First-principles data

| Formula | Space group | Case | Theory | Remark | Result | expt. |
|---|---|---|---|---|---|---|
| InGa₃Se₂S₂ | #156 | external pressure of 1.5 GPa | HSE06@PBE | - | computed smallest direct gap 1.748 eV | - |
| wurtzite indium monophosphide | - | +4.5% [0001] uniaxial strain, lateral dimensions fixed | GGA-PBEsol | without LO-TO splitting | top zone-centre optical mode 301 cm⁻¹ | unstrained InP (zinc blende, F-43m): highest zone-centre phonon = 305 cm⁻¹ (single crystal, 300 K, Raman scattering) |
| CdCo₃O₄ | #167 | - | PBE+U | - | ΔHf -1.0 eV atom⁻¹ | - |
| Bi₂Te₂S | - | two-dimensional (2D) nanosheet, biaxial in-plane strain ε = +1% | GGA-PBE | - | average electron effective mass 0.09 m0 | - |
| BaSrCuO₃ | #44 | - | DFT-LDA | - | ΔHf -2.3 eV atom⁻¹ | - |
| SnPbHf₂O₆ | #38 | - | GLLB-SC | - | hole eff. mass (directional harmonic avg.) 0.715 m0 | - |
| HfSSe | - | two-dimensional (2D) nanosheet, biaxial in-plane strain ε = +0.8% | PW91 | - | wavenumber of the lowest-lying optical phonon at the Brillouin zone centre (negative if imaginary) 101.3 cm⁻¹ | - |
| SnTiS₂Se₂ | #10 | - | r2SCAN+rVV10 | - | DOS within ~0.2 eV of EF 0.195 states/eV per atom | - |